DFT results

| formula | space group | case | experiment | theory | result |
|---|---|---|---|---|---|
| 6H-BaTcO3 | P63/mmc | - | - | HSE06 | calculated minimum direct band gap 2.99 eV |
| Mn$_{3}$SbAs | P3m1 | - | - | HSE06+D3 | calculated minimum direct band gap 1.02 eV; mass density 5.93 g/cc |
| YCuO$_{3}$ | R-3c | - | - | r2SCAN+U | calculated minimum direct band gap 1.14 eV |
| MnF3 | I41/a | - | - | r2SCAN+U | calculated minimum direct band gap 1.17 eV |
| Au$_{2}$Ti$_{2}$O$_{5}$ | C2/m | spin-unpolarized | - | r2SCAN+U | calculated minimum direct band gap 1.20 eV |
| Cu$_{2}$ZnSiO$_{4}$ | I-42m | - | - | HSE06 | calculated minimum direct band gap 1.39 eV |
| half-Heusler YPtSb | - | - | band gap = 0.16 eV (high-temperature resistivity) | r2SCAN+rVV10 | calculated minimum direct band gap 0.55 eV |
| Ca$_{4}$P$_{2}$Se | Cc | - | - | r2SCAN | calculated minimum direct band gap 2.14 eV |
| Li$_{3}$Mo$_{4}$O$_{5}$N$_{3}$ | C2/m | - | - | r2SCANh | calculated minimum direct band gap 1.90 eV; mass density 6.00 g/cc; energy above the convex hull of competing phases -4 meV atom⁻¹ |
| CrVO$_{4}$ | Cc | - | - | r2SCANh | calculated minimum direct band gap 2.00 eV; mass density 4.63 g/cc; energy above the convex hull of competing phases 55 meV atom⁻¹ |
| TlPb$_{2}$SbO$_{4}$ | Pmn2$_{1}$ | - | - | HSE06 | calculated minimum direct band gap 3.19 eV |
| Ag$_{3}$CuTeS | I4$_{1}$md | - | - | HSE06+D3 | calculated minimum direct band gap 0.86 eV; calculated E$_{g}$ (with SOC) 0.71 eV; mass density 7.46 g/cc; energy above the convex hull of competing phases 68 meV atom⁻¹ |
| Cs3W2Br9 | P63/mmc | - | - | HSEsol | calculated minimum direct band gap 1.88 eV; mass density 5.33 g/cc; energy above the convex hull of competing phases 38 meV atom⁻¹ |
| BaZnFeF$_{7}$ | P2$_{1}$/c | - | - | r2SCAN+U | calculated minimum direct band gap 3.49 eV |
| InCrMo2O6 | R3 | - | - | r2SCANh | calculated minimum direct band gap 2.63 eV; mass density 6.68 g/cc; energy above the convex hull of competing phases 82 meV atom⁻¹ |
| Mg$_{2}$HfSnO$_{6}$ | R3 | - | - | r2SCAN+U+rVV10 | calculated minimum direct band gap 4.24 eV |